- LaScO3 (P3m1, #156), 12 GPa: GGA-PBE calculated minimum vertical band gap 4.003 eV [lab value: LaScO3 (Pnma) at ambient pressure: band gap = 6.0 eV (onset of optical conductivity)]
- ordered AlAs0.5P0.5 (P-4m2, #115), fixed Ga2AsP cell: GGA-PBE calculated minimum vertical band gap 1.496 eV